Computed values

Formula; Symmetry; Case; Theory; Average volume per atom [Å^3/atom]; expt.
TiS; P-6m2; uniaxial strain ∥ [0001]: +1%; DFT-PBEsol; 14.4; unstrained TiS (R-3m): volume = 14.86 Å³/atom (diffraction)
In2AlAs3; I-4m2; -; DFT-r2SCAN; 26.5; -
ZrNbCN; P4/mmm; uniaxial strain ∥ [001]: -1.5%; WC; 11.4; -
Cs2AgBiIBr5; I4mm; -; DFT-PBEsol; 36.3; -